{"formula": "tetragonal Ba₂CoFe₂O₇", "sg": "P4̄2₁m, no. 113", "xc": "r²SCAN+U", "volume [Å³/atom]": 16.3}
{"formula": "monoclinic CuO₃Ru", "sg": "C2, no. 5", "xc": "r²SCAN linear response", "magnon bandwidth by linear response [meV]": 189, "Curie-Weiss temperature by linear response [K]": -121, "magnon speed by linear response [km/s]": 47.7}
{"formula": "orthorhombic AsMn₄RbSe₃", "sg": "Amm2, no. 38", "xc": "r2SCAN", "density [g/cm³]": 3.97, "energy above competing phases [meV/atom]": 10, "cohesive energy [eV/atom]": 3.60}
{"formula": "tetragonal BaFMnNa₂O₄", "sg": "I4/mcm, no. 140", "xc": "r2SCAN", "volume [Å³/atom]": 13.9}
{"formula": "tetragonal MoO₅Tc", "sg": "P4/n, no. 85", "xc": "r²SCAN+U", "formation energy [eV/atom]": -1.78}
{"formula": "monoclinic F₇SrTa", "sg": "P2₁/m, no. 11", "xc": "TASK", "calculated band gap [eV]": 7.12}
{"formula": "orthorhombic CoH₃Y", "sg": "Cmcm, no. 63", "xc": "PBE", "volume [Å³/atom]": 9.3}
{"formula": "orthorhombic B₂MgN₂O", "sg": "Cmc2₁, no. 36", "xc": "r2SCAN", "volume [Å³/atom]": 7.9}
{"formula": "orthorhombic GeS₂Sn", "sg": "Pmn2₁, no. 31", "xc": "HSE06", "calculated band gap [eV]": 1.30}
{"formula": "orthorhombic C₂CaReSr", "sg": "Pnma, no. 62", "xc": "r2SCAN", "magnetic moment [μB/atom]": 0.00}
{"formula": "hexagonal Br₃Sr₂", "sg": "P6₃mc, no. 186", "xc": "HSEsol", "calculated least direct gap [eV]": 1.27, "density [g/cm³]": 4.29, "energy above competing phases [meV/atom]": 26}
{"formula": "monoclinic CdMgN₃P", "sg": "Cc, no. 9", "xc": "HSEsol", "calculated least direct gap [eV]": 4.35, "density [g/cm³]": 5.07}
{"formula": "hexagonal CrN₄NbSc₂", "sg": "P6₃/mmc, no. 194", "xc": "r2SCAN", "volume [Å³/atom]": 10.4}
{"formula": "orthorhombic BaRbS₄Ta", "sg": "Pnma, no. 62", "xc": "HSEsol", "calculated band gap [eV]": 3.33}
{"formula": "Ba2AcNbO6", "sg": "P21", "xc": "r2SCAN", "calculated band gap [eV]": 3.90}
{"formula": "triclinic Co₂F₁₁Li₇", "sg": "P1̄, no. 2", "xc": "r²SCAN+rVV10", "formation energy [eV/atom]": -2.87}
{"formula": "monoclinic Cl₃LuSc", "sg": "C2/m, no. 12", "xc": "HSEsol", "calculated band gap [eV]": 1.13}
{"formula": "monoclinic AuCl₅Ga", "sg": "C2, no. 5", "xc": "r²SCAN+D4", "density [g/cm³]": 3.65, "energy above competing phases [meV/atom]": 23}
{"formula": "CaIrO3", "sg": "Cmcm", "xc": "PBE", "density [g/cm³]": 8.03, "energy above competing phases [meV/atom]": -23, "cohesive energy [eV/atom]": 5.40, "states at Fermi level [per eV per atom]": 0.47}
{"formula": "trigonal Cd₂F", "sg": "P3̄m1, no. 164", "xc": "HSE06", "formation energy [eV/atom]": -0.90}
{"formula": "BeB2O4", "sg": "Cc", "xc": "r2SCAN", "volume [Å³/atom]": 7.1}
{"formula": "ScIBr", "sg": "P-1", "xc": "r²SCAN+rVV10", "magnetic moment [μB/atom]": 0.00}
{"formula": "orthorhombic B₄NiSc", "sg": "Cmmm, no. 65", "xc": "PBEsol, at 300 K with vibrations", "volume at 300 K with vibrations by PBEsol [Å³ per atom]": 8.70, "measured": "B4NiSc (Pbam): volume = 8.84 Å³/atom (diffraction)"}
{"formula": "tetragonal F₄HgPb", "sg": "I4₁/amd, no. 141", "xc": "r²SCAN+rVV10", "density [g/cm³]": 8.69, "energy above competing phases [meV/atom]": 2, "cohesive energy [eV/atom]": 3.35}
{"formula": "tetragonal AgF₂K", "sg": "P4/mmm, no. 123", "xc": "r²SCAN+rVV10", "magnetic moment [μB/atom]": 0.00}
{"formula": "thorite (thorium orthosilicate)", "xc": "PET-MAD, Reuss's bound at 300 K (on a structure that the potential relaxed and DFT didn't)", "Reuss bulk modulus at 300 K by a learned potential [GPa]": 161}
{"formula": "cubic Be₂CoNi", "sg": "F4̄3m, no. 216", "xc": "r2SCAN", "largest atomic moment [μB]": 1.62, "magnetisation [T]": 0.00, "size of the spin polarisation at Fermi level [%]": 0.0, "lead of parallel spins over the best other order [meV per magnetic atom]": -17}
{"formula": "rhombohedral CCo₅Fe₃", "sg": "R3m, no. 160", "xc": "r2SCAN", "density [g/cm³]": 8.20, "cohesive energy [eV/atom]": 4.89, "states at Fermi level [per eV per atom]": 0.701}
{"formula": "orthorhombic FeHPO₃ (iron(II) phosphite)", "sg": "Pnma, no. 62", "xc": "HSE06", "largest atomic moment [μB]": 3.46, "magnetisation [T]": 0.00, "lead of parallel spins over the best other order [meV per magnetic atom]": -10}
{"formula": "Y4MgO4Se3", "sg": "R-3m", "xc": "r2SCAN", "volume [Å³/atom]": 17.8}
{"formula": "γ-cuprous bromide", "sg": "F4̄3m, no. 216", "xc": "r2SCAN", "shear modulus [GPa]": 11, "Young's modulus [GPa]": 32}
{"formula": "trigonal Au₆PbRb₂", "sg": "P3̄m1, no. 164", "xc": "r2SCAN", "calculated band gap [eV]": 0.00}